First-principles data

TiP (No. 194) by DFT (PBE) → volume 15.5 Å³/atom
GaAl3N4 (No. 8), Cm order by DFT (PBEsol) → volume 10.7 Å³/atom
NiCl2 (No. 12) by DFT-LDA (remark: not the ground state) → volume 18.0 Å³/atom [experimental value: NiCl2 (R-3m): volume = 20.31 Å³/atom (diffraction)]
K2Se5 (No. 19) by DFT (PBE) → volume 33.0 Å³/atom
Pd2Au (No. 63), at 2 GPa by EAM (force field) → volume 15.3 Å³/atom
EuGaO3 (C2/m) by DFT (PBEsol) → volume 13.7 Å³/atom
Sc3InN4 (No. 65), +1.2% biaxial strain in the (001) plane by DFT (PBEsol) → volume 11.7 Å³/atom
Cd3HgTe4 (No. 215), at 8 GPa by DFT-LDA → volume 29.3 Å³/atom